- Ga$_{4}$SeS$_{3}$ in Cm, two-dimensional structure, 3L: PBE+D3(BJ) (remark: doubtful) E$_{vac}$ − E$_{VBM}$ 5.86 eV
- SnPbI$_{6}$ in R3, two-dimensional structure, 2L: MACE-MPA-0+D3(BJ) (machine-learned potential) cleavage energy 0.20 J/m²
- (010)-oriented MnP-type zirconium monotelluride surface in Pnma, d$_{slab}$ = 5.7 Å: DFT-PBE D(E) averaged from about 0.2 eV below to about 0.2 eV above E$_{F}$ 0.809 states/eV per atom
- NiPtCo in P3m1, point defect Al$_{Pt}$, substituted fraction x = 1/9: DFT (r2SCAN) (remark: doubtful: it includes the strain energy of another functional's geometry) substitutional energy -1.48 eV
- (10$\bar{1}$0)-oriented wurtzite magnesium monoxide surface, d$_{slab}$ = 11.4 Å: hybrid DFT (HSE06) calculated E$_{g}$^dir 4.491 eV [measured: bulk MgO (Fm-3m): band gap = 7.8 eV]
- (110)-oriented B2 CdGd surface, d$_{slab}$ = 5.3 Å: DFT-PBEsol average nearest-neighbor distance 3.137 Å, distance between the top and bottom atomic planes of the slab 2.780 Å, shortest interatomic distance 3.137 Å
- Ga$_{5}$AlSe$_{6}$, two-dimensional structure: hybrid DFT (HSE06) (remark: doubtful) CBM depth below vacuum 3.49 eV
- Ga$_{3}$InAs$_{4}$ in Cm: HSE03 calculated energy gap 0.30 eV [measured: In0.25Ga0.75As (alloy, F-43m): band gap = 1.18 eV (film, strained on GaAs, optical measurement)]
- Al$_{7}$P$_{2}$As$_{5}$ in R3m, point defect Sn$_{Al}$ (site 1 of 7), substituted fraction x = 1/21: PET-OMAD-S (machine-learned potential) substitutional energy 1.14 eV
- In$_{4}$Sc$_{7}$YN$_{12}$ in I4mm: HSEsol (remark: doubtful: it includes the strain energy of another functional's geometry) ΔH$_{mix}$ relative to Sc$_{2}$InN$_{3}$ (P4/mmm) and Y$_{2}$InN$_{3}$ (P4/mmm) 15.86 meV atom⁻¹
- (001)-oriented CoFe$_{4}$ surface in I4/mmm, d$_{slab}$ = 21.1 Å: WC D(E) averaged from about 0.2 eV below to about 0.2 eV above E$_{F}$ 0.970 states/eV per atom, spin polarization near the Fermi level -17.98 %, largest local spin magnetic moment μ$_{spin}$ 2.853 μB
- Mo$_{5}$W$_{2}$, thin film exposing the (0001) face, approximately 13 Å thick, {111} in cubic notation: DFT-PBEsol WF 4.07 eV
- GeSi2 in Cm, neutral Li interstitial, 36-atom cell: DFT-PBEsol max. displacement of host atoms 0.093 Å
- NbTaAsP in Pc: DFT-PBEsol average volume per atom 16.3 Å^3/atom
- (100)-oriented hafnium germanate surface in Cmmm, d$_{slab}$ = 6.6 Å: BLYP E$_{vac}$ − E$_{VBM}$ 7.88 eV
- Sc3InGa2N6 in Cm: DFT-PBEsol average volume per atom 10.8 Å^3/atom
- rutile VO2 in P42/mnm, (100) surface, 9.2 Å film: DFT (r2SCAN) WF 6.04 eV [measured: VO2 (P21/c): work function = 4.81 eV]
- (11$\bar{2}$0)-oriented Al$_{2}$GaAs$_{2}$P surface in P3m1, d$_{slab}$ = 7.9 Å: DFT (r2SCAN) CBM depth below vacuum 4.10 eV
- MoRe in R-3m, (10-10) surface, 5.6 Å film: DFT-PBE E$_{surf}$ 2.85 J/m²
- 2H-molybdenum(IV) telluride in P6$_{3}$/mmc, two-dimensional structure, 2L: rev-vdW-DF2 (remark: doubtful) hole effective mass (harmonic mean over directions) 7.077 mₑ
- β-FeB in Pnma, (001) surface, 7.9 Å film: DFT-PBEsol WF 4.84 eV [measured: FeB (Pnma): work function = 3.6 eV]
- TaNb2N3 in P-6m2, neutral Ta-on-Nb antisite, 24-atom cell: DFT-PBEsol average nearest-neighbor outward relaxation at the defect site -0.009 Å, max. displacement of host atoms 0.010 Å
- GaBNSb in P3m1, (11-20) surface, 5.2 Å film: vdW-DF-cx WF 4.54 eV
- MnFe3 in Pm-3m: DFT-PBEsol (remark: doubtful) D(E) averaged from about 0.4 eV below to about 0.4 eV above E$_{F}$ 1.553 states/eV per atom, Hill-averaged shear modulus G$_{H}$ 175.8 GPa, Young's modulus E in the Hill approximation 446.0 GPa, mixing energy relative to Fe and Mn in the Fm$\bar{3}$m structure -21.88 meV atom⁻¹, VRH Poisson's ratio 0.269, longitudinal sound velocity v$_{l}$ (polycrystalline) 7.747 km/s
- Hg2Sb2Se5S, sheet: DFT-PBE (remark: doubtful) E$_{vac}$ − E$_{VBM}$ 5.55 eV
- CuBiSeO in P4/nmm: DFT-PBEsol calculated widest band gap in the vicinity of the Fermi level 0.293 eV, calculated gap between the highest occupied and lowest unoccupied levels 0.293 eV [measured: band gap = 0.8 eV (tetragonal ZrCuSiAs type, powder, 300 K, UV-Vis diffuse reflectance)]
- c-boron monophosphide: PBEsol+D3 (remark: doubtful: it includes the strain energy of another functional's geometry) formation energy -0.46 eV/atom [measured: formation enthalpy = -29 kcal/mol, or -0.629 eV/atom (cubic, 295 K, from violet phosphorus)]
- NiCoSi$_{4}$ in P4/mmm: WC D(E) averaged from about 0.2 eV below to about 0.2 eV above E$_{F}$ 0.185 states/eV per atom
- In2Sb2TeSe5, sheet: DFT (r2SCAN) (remark: doubtful) CBM depth below vacuum 5.07 eV
- PbAu$_{4}$SiP$_{2}$Sb$_{2}$ in Amm2: DFT-PBE calculated energy gap 0.00 eV
- (11$\bar{2}$0)-oriented Zn$_{2}$SSe surface in R3m, d$_{slab}$ = 3.9 Å: DFT (LDA) CBM depth below vacuum 3.61 eV
- Li$_{3}$NaC$_{2}$O$_{6}$ in C2/m: DFT-PBEsol average volume per atom 10.4 Å^3/atom